Calculated properties

orthorhombic La4N2S3 (Pnnm) was studied in r²SCAN, where its net magnetization equals 0.0 μ_B/atom.

monoclinic PtSe4Ti (P2/m) was studied in HSE06+D3, where its computed E_gap equals 0.2 eV.

Within r²SCAN, orthorhombic Cs2Mn3S4 (C222) is found to have a theoretical density of 3.91 g cm⁻³, an energy above the lowest-energy combination of other phases of 14 meV per atom and an energy of cohesion of 3.86 eV/atom. In the lab, Cs2Mn3S4 (orthorhombic, Ibam) shows a density of 3.83 g/cm³ (single crystal, pycnometry).

Within r2SCAN+D4, triclinic Cl7H4O2P3 (P1) is found to have a ΔEf of -0.9 eV/atom.

monoclinic BCdCuS3 (Cc) was studied in HSEsol, where its volume per atom equals 17 A^3/atom.

InGa3Te6 (Cm) was studied in r²SCAN, where its bulk modulus equals 17 GPa.

tetragonal CsO6Ta2Tl (P4mm) was studied in GGA-PBEsol, where its net magnetization equals 0.0 μ_B/atom.

Within r²SCAN, orthorhombic Co2NiPt (Imma) is found to have a volume per atom of 12 A^3/atom.

Within r2SCAN+U, monoclinic CsCuF6Fe (C2/c) is found to have a computed smallest valence-to-conduction band separation at the same k-point of 1.08 eV.

monoclinic NaH2AsO4·H2O (P2_1/m) was studied in r2SCAN+rVV10, where its volume per atom equals 10 A^3/atom. In the lab, it shows a volume of 10.66 Å³/atom (diffraction).

trigonal ILuMoO7 (P3) was studied in r2SCAN+D4, where its theoretical density equals 4.51 g cm⁻³ and its energy above the lowest-energy combination of other phases equals 70 meV per atom.

cubic Ca2Si (Fm-3m) was studied in diffusion Monte Carlo on cohesion (with LDA's fixed nodes), where its atomisation energy per atom calculated with diffusion QMC equals 3.26 eV/atom.